DFT-PBE run on CaPb₂PSb in P3m1, #156 finished: bulk modulus B_0 = 25 GPa
SevenNet-0 (machine-learned potential) run on Na₄TaO₄ in I4/m, #87 finished: bulk modulus B_0 = 41 GPa
PET-OMat-S (machine-learned potential) run on Pt₃CoSiGe₃ in Pm, #6 finished: bulk modulus B_0 = 152 GPa
CHGNet 0.3.0 (machine-learned potential) run on Pd (palladium) in Fm3̄m, #225 finished: bulk modulus B_0 = 161 GPa [experimental value: bulk modulus 181 GPa]
DFT-PBEsol run on HgMgSe₂ in P6₃mc, #186 finished: bulk modulus B_0 = 49 GPa
PBEsol+D3 run on Zn2SeTe in P3m1 finished: bulk modulus B_0 = 58 GPa
DFT-PBE run on Pb2ZrSnO6 in P4/mmm finished: bulk modulus B_0 = 152 GPa
Stillinger-Weber (force field) run on Cd2Zn5S6Se in R3m finished: bulk modulus B_0 = 82 GPa
PET-OMat-S (machine-learned potential) run on YGa₂AlN₄ in P4̄2m, #111 finished: bulk modulus B_0 = 147 GPa
MACE-MPA-0 (machine-learned potential) run on Pb₂ZrTiO₆ (lead zirconate titanate 50/50) in Pmm2, #25 (remark: doubtful: it relaxed to a cell whose proportions differ from the given one's by over 8%) finished: bulk modulus B_0 = 64 GPa [experimental value: PbZr0.5Ti0.5O3 (alloy): bulk modulus 76 GPa (ceramic, sample possibly porous)]
DFT-PBEsol run on WC-type zirconium monosulfide in P6̄m2, #187 finished: bulk modulus B_0 = 154 GPa
CHGNet 0.3.0 (machine-learned potential) run on Na₂TaOsO₆ in R3̄, #148 finished: bulk modulus B_0 = 116 GPa
DFT-PBEsol run on WTa3 in P4/mmm finished: bulk modulus B_0 = 234 GPa
r2SCAN+D3(BJ)-ATM run on GaS in P63/mmc finished: bulk modulus B_0 = 75 GPa
MACE-MPA-0 (machine-learned potential) run on LuScAl₂O₆ in P2₁/c, #14 finished: bulk modulus B_0 = 146 GPa
PET-OMat-S (machine-learned potential) run on Ga₂Al₂N₃Sb in P3m1, #156 finished: bulk modulus B_0 = 98 GPa
SevenNet-0 (machine-learned potential) run on CsAg₂I₃ in Cmcm, #63 finished: bulk modulus B_0 = 9 GPa
rigid-ion Morse (force field) run on SnGe₂O₆ in C2, #5 finished: bulk modulus B_0 = 10 GPa
PET-MAD-S 1.6 (machine-learned potential) run on SnGe₇Si₄ in P3m1, #156 finished: bulk modulus B_0 = 68 GPa
PET-MAD-S 1.6 (machine-learned potential) run on Hf3WSi2 in C2 finished: bulk modulus B_0 = 155 GPa
PET-OMat-S (machine-learned potential) run on Ba₂Fe₄P₃Br₃ in Amm2, #38 finished: bulk modulus B_0 = 32 GPa
PET-MAD-S 1.6 (machine-learned potential) run on Na₂MgZn in P6₃/mmc, #194 finished: bulk modulus B_0 = 20 GPa
PET-MAD-S 1.6 (machine-learned potential) run on PbSi5C6 in P3m1 finished: bulk modulus B_0 = 184 GPa
DFT-PBE run on MoTi2N3 in P-3m1 finished: bulk modulus B_0 = 296 GPa